First-principles data

## Bi2ILuO4 in P4/mmm
DFT-PBEsol results
theoretical widest gap near the Fermi level: 1.487 eV
theoretical gap between filled and empty levels: 1.487 eV

## orthorhombic AlO3Y, Cd dopant on an Y site (CdY), 1 in 8
HSE12 results
theoretical widest gap near the Fermi level: 6.138 eV
theoretical gap between filled and empty levels: 0.513 eV
net spin moment of the cell: 1 μB
largest spin moment on one atom: 0.351 μB

## As2NaO7Sc in C2, neutral vacant O site (VO) (site 2 of 4), 33-atom cell
DFT-HSE06 results
theoretical widest gap near the Fermi level: 4.911 eV
theoretical gap between filled and empty levels: 4.911 eV

## CuSiO3 in Pmma, Sn substituting for Si, 25% Sn
DFT-HSE06 results
remark: not the ground state
theoretical widest gap near the Fermi level: 3.461 eV
theoretical gap between filled and empty levels: 3.461 eV
net spin moment of the cell: 4 μB
largest spin moment on one atom: 0.748 μB
lab value: undoped CuSiO3 (dehydrated dioptase, R-3): band gap 3.52 eV (powder, 300 K, UV-VIS reflectance)

## LaNbO4 in I41/a, Ge dopant on a Nb site (GeNb), 1 in 8
DD-RSH-CAM results
theoretical widest gap near the Fermi level: 5.320 eV
theoretical gap between filled and empty levels: 1.119 eV
net spin moment of the cell: 1 μB
largest spin moment on one atom: 0.249 μB
lab value: LaNbO4 (C2/c): optical gap 4.35 eV (from a fit that allows for excitons, at an unstated temperature, by diffuse reflectance, on a powder)

## Ba4BiOP in I4mm
mBEEF results
theoretical widest gap near the Fermi level: 1.009 eV
theoretical gap between filled and empty levels: 1.009 eV

## Ge2HfO8Ti in P2, neutral vacant O site (VO) (site 3 of 4), 24-atom cell
B3LYP results
theoretical widest gap near the Fermi level: 3.556 eV
theoretical gap between filled and empty levels: 3.556 eV

## RbS2Sb in P-1
DFT-HSE06 results
theoretical widest gap near the Fermi level: 2.763 eV
theoretical gap between filled and empty levels: 2.763 eV